First-principles data

formula; symmetry; case; functional; remark; result; experiment
CsSnClI2; Pmmm; -; DFT-PBEsol; -; computed band gap 1.50 eV; -
KBiHf2O6; Amm2; -; MACE-MPA-0 (machine-learned potential); -; volume per atom 14.5 Å³ per atom; -
HfOs intermetallic; Pm-3m; -; DFT-PBE; -; electronic density of states near the Fermi level (within about 0.2 eV) 0.171 states/eV per atom; -
YGe2TaO8; I-4m2; -; DFT-PBE; -; "theoretical density 6.159 g/cm³; average nearest-neighbour interatomic distance 1.837 Å; unit-cell parameter a 6.833 Å; c 6.272 Å; average Ge-site bond length (4 nearest neighbors) 1.771 Å"; -
indium gallium scandium nitride InGa2ScN4; P3m1; +0.5% uniaxial strain along [0001]; DFT-PBEsol; -; "unit-cell parameter a 3.339 Å; c 10.87 Å; theoretical density 5.622 g/cm³; average nearest-neighbour interatomic distance 2.001 Å; shortest Ga–X distance (X in the first shell) 1.939 Å; largest Ga–ligand distance in the first coordination shell 2.018 Å"; -
wurtzite CdO; P63mc; -; BLYP+D3(BJ); -; volume per atom 16.9 Å³ per atom; CdO (Fm-3m): volume = 12.95 Å³/atom (diffraction)
TiCo2Be intermetallic; Fm-3m; -; DFT-PBEsol; doubtful; electronic density of states near the Fermi level (within about 0.2 eV) 0.171 states/eV per atom; -
tantalum palladium sulfide Ta2PdS6; C2/m; -; PBE+D3(BJ); -; "shortest Ta–X distance (X in the first shell) 2.472 Å; largest Ta–ligand distance in the first coordination shell 2.596 Å"; -
gold indium chloride AuInCl4; C2/m; -; PBE+D3; -; computed Eg (direct) 0.769 eV; -
sodium lanthanum hafnium oxide NaLaHf2O6; I-42m; -; MACE-MPA-0 (machine-learned potential); -; volume per atom 13.5 Å³ per atom; -
yttrium bismuth aluminum oxide YBiAl2O6; R32; -; MACE-MPA-0 (machine-learned potential); -; E_f -2.82 eV per atom; -
hafnium tin oxide Hf3SnO8; P-43m; -; DFT-PBE; doubtful; conduction-band effective mass 0.67 mₑ; -
AgPbSi; P63/mmc; -; PET-MAD-S 1.6 (machine-learned potential); without LO-TO splitting; highest phonon wavenumber at q = 0 (without LO–TO splitting) 212 cm^-1; -
orthorhombic CaTiO3; Pnma; -; DFT-PBEsol; -; volume per atom 11.0 Å³ per atom; volume = 11.18 Å³/atom (298 K, diffraction)
GeSi2O6; C222; +3% uniaxial strain along [010], other dimensions held; DFT-PBEsol; -; "average nearest-neighbour interatomic distance 1.639 Å; shortest Ge–X distance (X in the first shell) 1.745 Å; largest Ge–ligand distance in the first coordination shell 1.745 Å"; -
GaAlP2; R3m; -; PET-OMAD-S (machine-learned potential); -; E_f -0.48 eV per atom; -
indium gallium aluminum nitride InGaAl2N4; I-42m; -; DFT-PBE; -; total energy with respect to the I-4-ordered phase 8.486 meV atom⁻¹; -
Pt3NiAl4 intermetallic; R3; +1% uniaxial strain along [1-100]; DFT-PBEsol; -; mean transverse normal strain -0.317 %; -
gamma-Nb4N3; -; +1% biaxial strain in the (100) plane; DFT-PBEsol; -; "c 8.671 Å; theoretical density 8.270 g/cm³; average nearest-neighbour interatomic distance 2.170 Å; shortest Nb–X distance (X in the first shell) 2.167 Å; largest Nb–ligand distance in the first coordination shell 2.203 Å; strain along the (100) plane normal -0.343 %"; "unstrained Nb4N3 (tetragonal ordered, I4/mmm): a = 4.382, c = 8.632 Å; unstrained NbN0.75 (alloy, γ, I4/mmm): density = 8.32 g/cm³ (pycnometric)"
NbW3S8; P-6m2; at 1 GPa; PBE+D3(BJ); -; volumetric change -1.745 %; -
rocksalt CaS; -; +0.75% biaxial strain in the (001) plane; DFT-PBE; -; volume per atom 23.5 Å³ per atom; unstrained CaS (Fm-3m): volume = 23.03 Å³/atom (diffraction)
HfGeSi2O8; P2; -; DFT-PBEsol; -; total energy with respect to the C222-ordered phase -10.53 meV atom⁻¹; -
GeP; -; two-dimensional (2D) nanosheet; PW91; -; EA 3.88 eV; -
CoAuSn8 intermetallic; C222; -; MACE-MPA-0 (machine-learned potential); -; E_f -0.07 eV per atom; -